Calculated properties

[PBEsol] ordered Sn0.1Si0.4Ge0.5 (I-4m2), uniaxial [110] strain of +1%: mean lateral strain ε_lat = -0.277 %
[PET-OMat-S (machine-learned potential)] ordered Zr0.5Ti0.5N (C2/m): V/N = 11.0 Å^3/atom
[r²SCAN] barium titanium zirconium oxide (Ba3Ti2ZrO9) (Cmmm), (001)-plane biaxial strain: -0.8%: V/N = 13.3 Å^3/atom
[revPBE+D3(BJ)] cubic Rb3Bi (Fm-3m): computed bandgap = 0.22 eV
[vdW-DF-C09] Ge2N2O (Cmc21), -0.5% uniaxial strain along [001]: V/N = 13.5 Å^3/atom; vs measured: unstrained Ge2N2O (Cmc21): volume 13.68 Å³/atom (diffraction)
[PET-MAD-S 1.6 (machine-learned potential)] AgCu2In intermetallic (F-43m), under an applied pressure of 4 GPa: V/N = 14.9 Å^3/atom
[LDA] 8H-ZnS (P63mc), at 6 GPa: computed bandgap = 2.75 eV; vs measured: ZnS (8H, P63mc) at ambient pressure: band gap 3.83 eV
[GFN1-xTB (tight binding)] Co3PtSi4 (R3): elastic stiffness coefficient c44 = 58.11 GPa
[PBEsol] CdHgSSe (Pmm2): computed bandgap = 0.00 eV
[LDA] CeOTe (P3m1): largest atomic spin magnetic moment = 0.138 Bohr magnetons
[PBEsol] SnGe3SSe2Te (Pmm2): formation energy = -0.23 eV atom⁻¹
[PBE] KSrCO3F (P-6m2): cell parameter a = 5.327 Å, lattice constant c = 4.766 Å, mass density = 2.916 g/cm^3, average distance from each atom to its closest neighbor = 1.850 Å, min. Sr–1NN distance = 2.383 Å, distance from Sr to its farthest first-shell neighbor = 2.674 Å; vs measured: a = 5.26, c = 4.696 Å (293 K, diffraction)
[PBEsol] MoCo2 intermetallic (Fd-3m): lowest Γ-point phonon frequency excluding acoustic modes (imaginary reported as negative) = 38.71 cm-1
[PBEsol] ScAsO4 (I-4), lattice fixed to that of ScPO4 (remark: without LO-TO splitting): maximum zone-center phonon frequency (no LO-TO splitting) = 940 cm-1
[LDA] scandium zinc indium oxide (ScZnInO4) (R3m): V/N = 12.3 Å^3/atom
[PBE+D3(BJ)] ReSTe (P-6m2): V/N = 20.1 Å^3/atom; vs measured: ReSTe (F-43m): volume 21.11 Å³/atom (296 K, diffraction)
[SevenNet-l3i5 (machine-learned potential)] copper tin zinc oxide (CuSnZn2O4) (C2/m): G_Hill = 28.24 GPa, Young's modulus (Voigt–Reuss–Hill average) = 74.27 GPa
[EAM (force field)] PtAg2Cu3 intermetallic (Cm): V/N = 14.2 Å^3/atom
[rigid-ion Morse (force field)] Zr2GeSiO8 (P3), -0.75% uniaxial strain along [11-20]: strain energy = 0.198 meV atom⁻¹, stress along the uniaxial loading direction (positive for tension) = -0.333 GPa
[AM05] rock-salt NbC (Fm-3m): density of states within about 0.2 eV of the Fermi energy = 0.357 states/eV per atom, avg. Fermi velocity vF = 8.275 10⁵ m/s, G_Hill = 219.8 GPa, Young's modulus (Voigt–Reuss–Hill average) = 538.4 GPa, elastic stiffness coefficient c11 = 731.0 GPa, elastic stiffness coefficient c12 = 124.0 GPa; vs measured: shear modulus 200 GPa (cubic, 293 K), Young's modulus 580 GPa, C11 620 GPa (rock salt, single crystal), C12 200 GPa (rock salt, single crystal)
[PBE+D3(BJ)] WMoS2Se2 (P-3m1), uniaxial [1-100] strain of -0.5%: V/N = 18.5 Å^3/atom
[PBE] TaSe2, sheet: workfunction = 4.70 eV
[PBE0@PBE] Sr2CP2Cl2 (C2/m), -2% biaxial strain in the (001) plane: computed bandgap = 2.87 eV
[LDA] MoSiC2 (P3m1), (0001)-plane biaxial strain: +1.6%: computed bandgap = 0.00 eV